Formula & Symmetry & Case & Method & Remark & Mean atomic volume [Å3/atom] & experiment \\
\hline
HfSn4Se10 & P-3m1 & -0.75% biaxial strain in the (0001) plane & r2SCAN+D3(BJ) & - & 25.8 & - \\
ordered CaHf$_{0.5}$Ti$_{0.5}$O$_{3}$ & I4/m & +0.8% uniaxial strain along [100] & HSE06 & - & 12.0 & - \\
GaCuMg$_{4}$ & I422 & +0.8% biaxial strain in the (110) plane & vdW-DF-cx & - & 19.4 & - \\
TlNiTe & C2/m & - & PBEsol & - & 23.6 & - \\
Ga$_{4}$Ru$_{2}$TaTi & P4mm & - & PET-OMat-S (machine-learned potential) & - & 16.1 & - \\
Al$_{5}$IrHf$_{2}$ & C2/m & - & PBEsol & - & 16.7 & - \\
Ca$_{2}$OF$_{2}$ & P$\bar{3}$m1 & - & HSE06 & - & 13.8 & - \\
ZnZr$_{3}$P & Cmcm & - & PET-MAD-S 1.6 (machine-learned potential) & doubtful: it relaxed to a cell whose proportions differ from the given one's by over 8% & 20.0 & - \\
MgS & P6$_{3}$mc & - & LDA & - & 22.4 & MgS (Fm-3m): volume 17.61 Å³/atom (diffraction) \\
Al$_{2}$In$_{3}$N$_{4}$Sb & R3m & - & PBEsol & - & 16.4 & - \\
Al$_{6}$N$_{3}$PAs$_{2}$ & P3m1 & - & PET-OMAD-S (machine-learned potential) & - & 15.5 & - \\
C$_{7}$H$_{5}$BrO$_{2}$ & P2$_{1}$ & - & PET-MAD-S 1.6+D3(BJ) (machine-learned potential) & - & 10.9 & - \\